cubic Zr3Zn2O in P4_132 by r2SCAN → formation enthalpy -1.13 eV/atom
tetragonal Cu16Cd7GaO32 in I-4 by r²SCAN+U → net magnetization 0.00 μB per atom
trigonal YCuS2 in P3m1 by r2SCAN → V/N 20.2 Å^3/atom; vs experiment: YCuS2 (Pnma): volume 21.06 Å³/atom (diffraction)
monoclinic Zr3AsTe3 in P2_1/m, (102) surface plane by PBEsol → E_vac − EF 4.56 eV
orthorhombic LiV2N3 in Cmcm, (001) surface plane by PBEsol → surface formation energy 0.67 J/m²
K3Nd(PO4)2 in P21/m by r2SCAN (remark: 4f moments left out) → net magnetization 0.00 μB per atom
orthorhombic MgRuSn2 in Cmcm, neutral point defect V_Sn by r2SCAN → change in net spin moment caused by a single vacancy -0.59 μ_B
orthorhombic Cs2(NO2)(NO3) in Ima2 by HSE06 → theoretical band gap Eg 4.25 eV
monoclinic CuNiV4O12 in C2 by r2SCAN → mean linear thermal expansion coefficient at 300 K within the full quasi-harmonic approximation (r2SCAN) 4.0 ppm/K, absolute ratio of negative- to positive-Grüneisen mode contributions to thermal expansion at 300 K, calculated with r²SCAN 26 %
triclinic BaMg15Cd8Te8Se16 in P1 by HSEsol → net magnetization 0.00 μB per atom
orthorhombic MgFeIr in Imma, (100) surface plane by r2SCAN → surface formation energy 1.81 J/m²
tetragonal AgCd2GaTe4 in I-42m, neutral point defect V_Ag by r²SCAN+rVV10 → change in net spin moment caused by a single vacancy 0.00 μ_B
La7Ti8RuSb8O48 in C2 by PBEsol → density 5.72 g/cm3, signed distance to the hull of all other phases (positive above) 57 meV per atom
monoclinic Bi2AlS4Br in C2/m by r²SCAN+D4 → bulk modulus 35 GPa
Sn2OF5 in C2/m by HSE06 → theoretical minimum direct energy gap 4.17 eV, theoretical band gap with SOC 3.54 eV, density 4.94 g/cm3, signed distance to the hull of all other phases (positive above) -16 meV per atom
gamma-phase Ni2Zn11 by r2SCAN → density 8.11 g/cm3, signed distance to the hull of all other phases (positive above) -16 meV per atom, atomisation energy per atom 2.11 eV/atom, DOS at the Fermi level 0.13 per eV per atom